Simulation summary

GGA-PBEsol predicts that B2 FeRh in Pm-3m has a V/N of 13.0 Å³ per atom. In the lab, it shows a volume of 13.41 Å³/atom (diffraction). rigid-ion Morse (force field) predicts that Ba2SrTi3O9 in P3m1 (remark: doubtful) has a V/N of 12.6 Å³ per atom.